Formula & Symmetry & System & Theory & Remark & Result & experiment \\
\hline
monoclinic AlGaInO₆Sc & Cm, no. 8 & - & PBE0 & - & theoretical minimum direct band gap 5.446 eV & - \\
epsilon-NTa & P-62m, no. 189 & (0001) biaxial strain, ε = -2% & DFT-PBEsol & - & lattice strain Δd/d_0 of the (0001) planes 1.088 % & - \\
berndtite (S₂Sn) & P-3m1, no. 164 & - & optB88-vdW & - & second-order elastic constant C33 32.99 GPa; second-order elastic constant C44 11.76 GPa; Poisson's ratio ν_H in the Hill approximation 0.250 & C33 39 GPa (2H (also labelled 1T), trigonal berndtite, single crystal, 295 K, rho*v_L^2 from time-domain Brillouin scattering velocity) \\
rhombohedral LiO₃Os & R-3c, no. 167 & (0001) biaxial strain, ε = -0.75% & LAK & - & density of states N(E) averaged over approximately E_F ± 0.2 eV 0.539 states/eV per atom; energy difference ΔE with respect to the unstrained lattice 1.252 meV atom⁻¹; average in-plane stress (tensile positive) -2.304 GPa & - \\
Cd2SSe & P4/mmm & - & PET-OMAD-S (machine-learned potential) & - & incompressibility 73 GPa & - \\
tetragonal BiGeSbTe₄ & I-4m2, no. 119 & - & PET-OMat-S (machine-learned potential) & - & volume per atom 33.2 Å³ per atom & - \\
Ti3ZrO8 & P-4m2 & - & DFT (LDA) & - & theoretical minimum direct band gap 2.268 eV & - \\
monoclinic Au₂Ni₃Sn₂ & C2/m, no. 12 & uniaxial strain ε = -0.75% along [001] & PET-OMat-S (machine-learned potential) & - & volume per atom 17.3 Å³ per atom & - \\
hexagonal BN₂Sb & P-6m2, no. 187 & - & rVV10 & without LO-TO splitting & maximum zone-center phonon frequency (no LO-TO splitting) 788 cm^-1 & - \\
rhombohedral NbO₄Ti & R-3m, no. 166 & - & DFT (LDA) & doubtful: it includes the strain energy of another functional's geometry & formation energy from the elements -2.96 eV per atom & - \\
tetragonal Hf₂O₅Sr₂Te & I422, no. 97 & pressure: 2 GPa & DFT-r2SCAN & - & volume per atom 16.4 Å³ per atom & - \\
SbTiNbO6 & P-1 & -1% biaxial strain in the (001) plane & DFT-PBEsol & - & m_h* (harmonic average over directions) 0.971 m₀; energy difference ΔE with respect to the unstrained lattice 1.922 meV atom⁻¹; average in-plane stress (tensile positive) -2.321 GPa & - \\
CdSnO2 & P4/nmm & at 1 GPa & rVV10 & - & cell length a 4.077 Å; unit-cell edge length c 7.976 Å; D_calc 6.592 g/cm³; mean nearest-neighbour distance 2.250 Å; min. O–1NN distance 2.231 Å; first-shell O bond distance (max.) 2.308 Å & - \\
AuCuCd2Pb2 & F222 & -1.5% uniaxial strain along [001] & DFT-PBE & - & density of states N(E) averaged over approximately E_F ± 0.2 eV 0.353 states/eV per atom; energy difference ΔE with respect to the unstrained lattice 0.674 meV atom⁻¹ & - \\
BaSnPCl & R3m & - & DFT-PBEsol & - & m_h* (harmonic average over directions) 0.862 m₀; G_Hill 14.57 GPa; modulus of elasticity (Hill average) 36.57 GPa; second-order elastic constant C11 55.95 GPa; second-order elastic constant C12 16.76 GPa & - \\
monoclinic Al₆AsP₂Sb₃ & Cm, no. 8 & uniaxial strain ε = +0.8% along [001] & PET-OMAD-S (machine-learned potential) & - & energy difference ΔE with respect to the unstrained lattice 0.436 meV atom⁻¹; uniaxial stress (+ tensile, − compressive) 0.690 GPa & - \\
orthorhombic HfO₄Sn & Cmmm, no. 65 & - & HSEsol & - & theoretical minimum direct band gap 3.963 eV & - \\
GeCO4 & Cc & - & SevenNet-l3i5 (machine-learned potential) & - & incompressibility 45 GPa & - \\
15R-CSi & - & (0001) biaxial strain, ε = +1% & BLYP+D3(BJ) & - & m_h* (harmonic average over directions) 0.551 m₀ & unstrained CSi (6H, P63mc): hole mass 1 m_e \\
rhombohedral AlNb₃Ru₈ & R3m, no. 160 & - & SevenNet-0 (machine-learned potential) & - & formation energy from the elements -0.06 eV per atom & - \\
orthorhombic AsB₂N & Amm2, no. 38 & - & GFN1-xTB (tight binding) & doubtful: it relaxed to a cell whose proportions differ from the given one's by over 8% & theoretical bandgap energy 0.15 eV & - \\
triclinic As₂In₃Sb & P1, no. 1 & - & r²SCAN+D4 & doubtful: it includes the strain energy of another functional's geometry & formation energy from the elements -0.31 eV per atom & - \\
tetragonal Al₃CoNiRh & P4mm, no. 99 & - & BLYP & - & density of states N(E) averaged over approximately E_F ± 0.2 eV 0.453 states/eV per atom; spin polarization around the Fermi energy 11.07 %; largest on-site spin moment 0.420 μ_B & - \\
B2 AlPd & - & - & DFT (LDA) & - & volume per atom 13.7 Å³ per atom & - \\